| formula | symmetry | system | theory | remark | result | measured |
|---|---|---|---|---|---|---|
| LiMgAuSn | F-43m | - | revPBE | - | volume 19.2 Å³/atom | volume = 16.89 Å³/atom (diffraction) |
| KSr2AsI2 | P-6m2 | - | GW (G0W0@LDA) | - | calculated bandgap 1.59 eV | - |
| TiSiO4 | I-4 | +1% biaxial strain in the (110) plane, other dimensions held | DFT-PBE | - | mean NN distance 1.673 Å; d_min(Ti–first shell) 1.823 Å; longest Ti bond length in the first coordination shell 1.823 Å | - |
| PbTiO3 | R3m | - | DFT (LDA) | - | calculated Eg^dir 2.117 eV | - |
| K2SnCl6 | Fm-3m | +2.4% uniaxial strain along [110], other dimensions held | PW91 | - | effective mass of electrons 0.55 mₑ | - |
| Sc3InGa2N6 | C2 | - | DFT-PBEsol | - | volume 10.9 Å³/atom | - |
| ordered W0.5Mo0.5O2 | Cmmm | - | DFT-HSE06 | - | calculated bandgap 0.00 eV | - |
| Pb2SbVO6 | Pmm2 | - | revPBE | - | magnetization M 0.12 μB/atom | - |
| In4Se3S | - | sheet, +1.6% biaxial strain in its plane | PW91 | doubtful | electron affinity (EA) 4.67 eV | - |
| V3PdCu3Mg | P4mm | +2.4% equibiaxial strain in (001), other strain components zero | DFT-PBEsol | - | calculated bandgap 0.00 eV | - |
| GeSe | - | two-dimensional structure, in-plane εxx = εyy = -1% | DFT-PBE | - | energy relative to the unstrained structure 1.478 meV/atom; mean in-plane stress (σxx + σyy)/2 (negative in compression) -0.575 N/m | - |
| Cu3CSe | Pmmm | - | DFT-PBE | - | ΔHf 0.53 eV per atom | - |
| NiAg | R-3m | +0.5% uniaxial strain parallel to [0001] | DFT-PBE | doubtful | electronic DOS in a window of about ±0.2 eV centered on the Fermi energy 0.997 states/eV per atom | - |
| Hf2TiN2O | I4/mmm | external pressure of 12 GPa | DFT-PBEsol | - | volume 10.4 Å³/atom | - |
| Pt4Tl2Bi3Cl3 | - | two-dimensional structure | HSE06@PBE | doubtful | electron affinity (EA) 3.68 eV | - |
| KYPt2As2 | Pmm2 | - | DFT-PBE | - | ΔHf -0.74 eV per atom | - |
| ordered Cd0.6Zn0.4S | R3m | +1% uniaxial strain parallel to [11-20] | DFT-PBE | - | volume 23.7 Å³/atom | - |
| ordered W0.5Mo0.5O3 | Cmcm | 100% unlike-species pairs, Cmcm ordering | DFT-PBEsol | - | ΔHf -2.08 eV per atom | - |
| SbTaCl8 | P2 | - | r²SCAN+rVV10 | - | calculated Eg^dir 2.213 eV | - |
| CoNiSb6 | C2/m | +2% equibiaxial strain in (001), other strain components zero | DFT-PBE | - | electronic DOS in a window of about ±0.4 eV centered on the Fermi energy 0.425 states/eV per atom; energy relative to the unstrained structure 10.44 meV/atom; direction-averaged in-plane stress σip (positive for tension) 3.321 GPa | - |
| CaF2-type NiSi2 | - | - | PET-MAD-S 1.6 (machine-learned potential) | - | volume 12.9 Å³/atom | volume = 13.17 Å³/atom (diffraction) |
| RhTe | F-43m | - | DFT-PBEsol | - | electronic DOS in a window of about ±0.2 eV centered on the Fermi energy 0.880 states/eV per atom; average Fermi velocity 6.598 10⁵ m/s; total-energy difference E − E_P63/mmc 328.1 meV/atom | - |
| Cr4Pb2O9F2 | C2/m | - | DFT-r2SCAN | - | maximum site-projected spin moment 2.340 μB | - |
| ordered In0.4Ga0.6Sb | R3m | -2% biaxial strain parallel to (0001) | WC | - | calculated bandgap 0.00 eV | unstrained In0.4Ga0.6Sb (alloy, F-43m): band gap = 0.4 eV (polycrystal, 300 K, electrical and optical) |
| TaSnS8 | P422 | - | PET-OMat-S (machine-learned potential) | without LO-TO splitting | top zone-centre optical mode 407 1/cm | - |
| TaW | Cmmm | -4.5% uniaxial strain parallel to [010] | DFT-r2SCAN | without LO-TO splitting | top zone-centre optical mode 196 1/cm | - |
| FePd | R-3m | -3% biaxial strain parallel to (0001) | LAK | - | calculated bandgap 0.00 eV | - |
| MgSeO4 | Cmcm | - | HSE06@PBE | - | calculated bandgap 4.88 eV | - |
| SnGe3HfSiAs8 | Pm | - | LAK | - | electronic DOS in a window of about ±0.4 eV centered on the Fermi energy 0.290 states/eV per atom | - |
| ordered Hf0.5Ti0.5Se2 | P-3m1 | - | PBE+D3(BJ) | - | ΔHf -1.21 eV per atom | - |
| monoclinic Ni4B3 | - | +3% biaxial strain parallel to (100) | RPBE | - | electronic DOS in a window of about ±0.4 eV centered on the Fermi energy 0.445 states/eV per atom | - |
| MgZn5O6 | Cm | -2.25% biaxial strain parallel to (001) | rigid-ion Morse (force field) | - | energy relative to the unstrained structure 6.425 meV/atom; direction-averaged in-plane stress σip (positive for tension) -3.974 GPa | - |